Simulation summary

Task: estimate the MACE-MPA-0+D3(BJ) (machine-learned potential) result for monoclinic Cd6SeTe5 [Cm].
Answer: enthalpy of formation -0.39 eV/atom

Q: What does rigid-ion Morse (force field) give for α-quartz GeO2?
A: The cell volume per atom is 16.6 Å³/atom.
Experiment gives it a volume of 13.54 Å³/atom (298 K, diffraction).

Q: What does LDA give for a substitutional hafnium impurity at the tungsten site (Hf_W) in orthorhombic TaWN2 [Pmm2] (25% hafnium, +1% biaxial epitaxial strain on (010), i.e. {11-20} referred to the hexagonal parent cell)?
A: The density of states N(E) averaged over approximately EF ± 0.4 eV is 0.267 states/eV per atom.

Task: estimate the GGA-PBEsol result for a neutral copper-on-aluminum antisite defect (Cu_Al) in tetragonal PtCuAl4 [I422] (simulation box of 24 atoms).
Answer: density of states N(E) averaged over approximately EF ± 0.4 eV 0.369 states/eV per atom

Q: What does r²SCAN give for InGa2P2As [Cm]?
A: The hole effective mass mh* harmonically averaged over directions is 0.182 m₀.

Q: What does GGA-PBEsol give for the (001) surface of ZrTiO4 [P21] (5.1 Å film)?
A: The nearest-neighbor distance averaged over all atoms is 1.935 Å, the separation of the film's two opposite outermost atomic planes is 4.364 Å and the min. internuclear distance is 1.895 Å.

Q: What does PET-OMAD-S (machine-learned potential) give for the (0 0 1) surface plane of tetragonal Hf2TiN3 [I4/mmm] (thickness t = 6.7 Å)?
A: The γ_surf is 1.18 J/m^2.

Task: estimate the PET-OMat-S (machine-learned potential) result for La substituting for Sr in SrCaTi2O6 [I-42m] (1 in 4).
Answer: energy of substitution -1.53 eV

Task: estimate the GGA-PBE result for a substitutional lead impurity at the aluminum site (Pb_Al) in rhombohedral ZnAl [R-3m] (site fraction 1/16).
Answer: lattice parameter a 2.962 Å, unit-cell parameter c 13.12 Å, ⟨d⟩ from the doped site to its 12 NNs 3.042 Å and per-atom volume change ΔV/V0 4.546 %

Q: What does PET-MAD-S 1.6 (machine-learned potential) give for the (0 1 0) surface plane of monoclinic ordered Hf0.5Ti0.5Si [P2_1/m] (thickness t = 3.7 Å)?
A: The γ_surf is 1.96 J/m^2.

Task: estimate the GGA-PBE result for the (1 1 0) surface plane of tetragonal ZrTi3VN5 [I4mm] (thickness t = 4.3 Å).
Answer: nearest-neighbor distance averaged over all atoms 2.065 Å, separation of the film's two opposite outermost atomic planes 2.304 Å and min. internuclear distance 2.029 Å

Task: estimate the GGA-PBEsol result for a substitutional indium impurity at the tantalum site (In_Ta) in hexagonal TaSiC2 [P6_3mc] (site fraction 1/8).
Answer: density of states N(E) averaged over approximately EF ± 0.4 eV 0.330 states/eV per atom

Task: estimate the GGA-PBEsol result for the (1 1 1) surface plane of α-Sn [Fd-3m] (slab thickness 7.5 Å, H-passivated).
Answer: nucleus-to-nucleus film thickness excluding hydrogen atoms 4.587 Å and minimum interatomic distance excluding H atoms 2.805 Å

Task: estimate the r²SCAN result for HfSn2SiO8 [P-1] (remark: doubtful: it includes the strain energy of another functional's geometry).
Answer: energy of mixing ΔE_mix (reference states: Sn3SiO8 and Hf3SiO8, both in space group R-3) -4.419 meV/atom

Task: estimate the r2SCAN+D3(BJ) result for monoclinic ordered BiSbSe0.5Te2.5 [Cm].
Answer: lattice parameter a 7.436 Å, unit-cell parameter b 4.293 Å and unit-cell parameter c 20.64 Å

Task: estimate the GGA-PBE result for monoclinic Ni3Cd2Sn2 [C2/m].
Answer: enthalpy of formation -0.10 eV/atom

Q: What does WC give for the (10-10) surface plane of hcp Al (thickness t = 4.9 Å) (remark: doubtful: it includes the strain energy of another functional's geometry)?
A: The γ_surf is 0.86 J/m^2.
In the lab, Al (Fm-3m) shows a mean surface energy of 1.14 J/m² (in ultra high vacuum or helium).

Task: estimate the GGA-PBE result for the (0 1 0) surface plane of orthorhombic TaWGeSi3 [Amm2] (thickness t = 6.9 Å).
Answer: electron work function 4.43 eV

Task: estimate the GGA-PBE result for the (1 1 0) surface plane of tetragonal Mg2SnZnO4 [I4mm] (thickness t = 6.5 Å).
Answer: electron affinity (EA) 2.34 eV

Task: estimate the GGA-PBE result for the (0 1 0) surface plane of TiO2-II [Pbcn] (thickness t = 5.5 Å) (remark: doubtful: it includes the strain energy of another functional's geometry).
Answer: γ_surf 0.73 J/m^2
In the lab, TiO2 (rutile, P42/mnm) shows a mean surface energy of 2.2 J/m² (surface enthalpy).

Q: What does PET-OMat-S (machine-learned potential) give for orthorhombic IrNiGeSi [Pmn2_1]?
A: The cell volume per atom is 14.3 Å³/atom.

Q: What does r²SCAN give for B20 RhGe [P2_13]?
A: The enthalpy of formation is -0.49 eV/atom.
Experiment gives RhGe (Pnma) a formation enthalpy of -113.8 kJ/mol, or -0.5897 eV/atom (direct synthesis calorimetry).

Task: estimate the GGA-PBEsol result for the (10-10) surface plane of hexagonal AlVC2 [P6_3mc] (thickness t = 14.2 Å).
Answer: IP 5.17 eV

Q: What does GGA-PBEsol give for Mo substituting for Fe in AlFeCo2 [P4/mmm] (12.5% Mo)?
A: The density of states N(E) averaged over approximately EF ± 0.4 eV is 0.570 states/eV per atom, the spin polarisation in the vicinity of the Fermi level is -5.71 %, the total magnetization of the cell is 36.02 μB and the largest atomic spin magnetic moment is 2.716 μB.